Computed values

At the r2SCAN level, Na12V4O17 in Pm shows a cell volume per atom of 14 Å³/atom. According to r2SCAN, Zr24Na11N36 in P-31m has a cell volume per atom of 13 Å³/atom. In experiments on TeO2 (Pbca), the volume is 15.36 Å³/atom (diffraction). At the r2SCAN+rVV10 level, β-TeO2 in Pbca shows a cell volume per atom of 15 Å³/atom. According to r2SCAN+rVV10, CsAs2Se3 in Pnma has a cell volume per atom of 31 Å³/atom.